Computed values

| Crystal | Space group | Case | Method | Remark | Result | observed |
|---|---|---|---|---|---|---|
| trigonal La2O2Se | No. 164 | under uniaxial strain of +2% in the [0001] direction | optB88-vdW | - | hole mass (harmonic mean over directions) 0.842 m_e | - |
| marcasite-type RuSb2 | - | -1% equibiaxial strain in (001) | r²SCAN | - | lowest optical phonon at the zone centre (negative if imaginary) 94.62 cm⁻¹ | - |
| PbSnPSb | R3m | - | PET-MAD-S 1.6+D3(BJ) (machine-learned potential) | without LO-TO splitting | highest zone-center phonon 360 cm⁻¹ | - |
| B20 CoSi | P213 | - | PBE | - | volume 10.9 Å³ per atom | - |
| Li4HfCO6 | C2 | - | WC | - | calculated smallest direct gap 4.391 eV | - |
| cubic BaZrO3 | Pm-3m | at 3 GPa | SevenNet-0 (machine-learned potential) | without LO-TO splitting | highest zone-center phonon 496 cm⁻¹ | BaZrO3 (cubic perovskite, Pm-3m) at ambient pressure: highest zone-centre phonon 516 cm⁻¹ (single crystal, infrared reflectivity with Kramers-Kronig analysis) |
| trigonal Al3NP2 | No. 156 | - | PBEsol | - | lowest optical phonon at the zone centre (negative if imaginary) 86.74 cm⁻¹ | - |
| tin zinc oxide (Sn3ZnO4) | - | atomically thin sheet, in-plane εxx = εyy = +1.5% | PBEsol | - | calculated smallest direct gap 2.668 eV | - |
| cubic Li2MgPb intermetallic | No. 225 | - | MS2 | - | density of states within about 0.2 eV of the Fermi level 0.251 states/eV per atom; mean Fermi velocity 8.678 10⁵ m/s | - |
| hexagonal As3Ca5H | No. 193 | +1% equibiaxial strain in (0001) | PBEsol | - | strain normal to the (0001) plane -0.599 % | - |
| cubic CaY intermetallic | No. 221 | under uniaxial strain of -1% in the [110] direction | PBE | - | density of states within about 0.2 eV of the Fermi level 1.692 states/eV per atom; mean Fermi velocity 2.276 10⁵ m/s; energy relative to the unstrained cell 0.243 meV/atom; uniaxial stress, positive in tension -0.254 GPa | - |
| Ta2Nb4C3 | C2/m | C2/m order with 39% unlike pairs | PBE | - | volume 14.2 Å³ per atom | - |
| monoclinic O8Si3Sn | No. 10 | under uniaxial strain of +0.75% in the [001] direction | r²SCAN | - | hole mass (harmonic mean over directions) 1.359 m_e; energy relative to the unstrained cell 0.380 meV/atom; uniaxial stress, positive in tension 2.115 GPa | - |
| Sc2CoSiN4 | P-6m2 | - | PBE | doubtful | density of states within about 0.2 eV of the Fermi level 0.720 states/eV per atom; spin polarisation near the Fermi level -15.91 % | - |
| cubic barium lead tin oxide (Ba2PbSnO6) | No. 225 | constrained to the Ba2TiSnO6 lattice | LDA | - | calculated band gap 0.92 eV | - |
| monoclinic nickel tin antimonide (Ni3Sn3Sb) | No. 8 | - | PBE | - | density of states within about 0.2 eV of the Fermi level 0.453 states/eV per atom | - |
| rhombohedral lithium vanadium oxide (Li8VO6) | No. 148 | - | SCAN | doubtful | density of states within about 0.4 eV of the Fermi level 0.189 states/eV per atom; spin polarisation near the Fermi level 100 % | - |
| ZnGeO2 | P4mm | - | LDA | - | volume 13.9 Å³ per atom | - |
| tantalum tin selenide (TaSnSe4) | - | atomically thin sheet, in-plane εxx = εyy = -1% | PET-MAD-S 1.6 (machine-learned potential) | - | energy relative to the unstrained cell 2.057 meV/atom; mean in-plane stress, positive in tension -0.793 N/m | - |
| monoclinic tungsten molybdenum telluride (WMo3Te8) | No. 6 | - | PBE+D3(BJ) | - | volume 24.2 Å³ per atom | - |
| cubic cesium tungsten oxide (CsW2O6) | No. 227 | +1% equibiaxial strain in (001) | PBEsol | doubtful: the average over energy may be far from the value at the Fermi level itself, and can even change the other way | density of states within about 0.4 eV of the Fermi level 0.507 states/eV per atom | - |
| Ge5Si7 | P3m1 | - | r²SCAN | - | volume 21.2 Å³ per atom | - |
| trigonal iridium telluride (IrTe2) | No. 164 | - | LDA (VWN) | - | density of states within about 0.2 eV of the Fermi level 0.577 states/eV per atom | - |
| tetragonal strontium lead titanium sulfide (SrPbTi2S6) | No. 123 | - | PW91 | - | density of states within about 0.2 eV of the Fermi level 0.296 states/eV per atom | - |
| cubic CuAl intermetallic | No. 221 | - | PET-OMat-S (machine-learned potential) | without LO-TO splitting | highest zone-center phonon 247 cm⁻¹ | - |
| hexagonal silver gallium antimonide (Ag6GaSb) | No. 187 | - | LDA+SOC | - | density of states within about 0.2 eV of the Fermi level 0.286 states/eV per atom | - |
| VReTe4 | - | sheet | r²SCAN | - | calculated band gap 0.68 eV | - |
| hexagonal cesium lanthanum titanium sulfide (CsLaTi2S6) | No. 187 | pressurized to 3 GPa | r²SCAN | - | density of states within about 0.2 eV of the Fermi level 0.229 states/eV per atom | - |
| rhombohedral NiTi intermetallic | No. 166 | - | LDA | - | density of states within about 0.2 eV of the Fermi level 1.183 states/eV per atom; mean Fermi velocity 2.921 10⁵ m/s; energy relative to the CsCl type structure 254.6 meV/atom | - |
| orthorhombic magnesium cadmium zinc oxide (MgCdZnO3) | No. 44 | - | PBE0@PBE | - | calculated band gap 2.95 eV | - |
| tetragonal barium silver oxide (BaAg2O2) | No. 141 | +1% biaxial strain parallel to (110), zero out-of-plane strain | PW91 | doubtful: the differences between the cells may be largely numerical noise or rounding | electron effective mass 0.75 electron masses | - |
| orthorhombic RuCuAl2 intermetallic | No. 65 | - | SevenNet-l3i5 (machine-learned potential) | - | volume 16.3 Å³ per atom | - |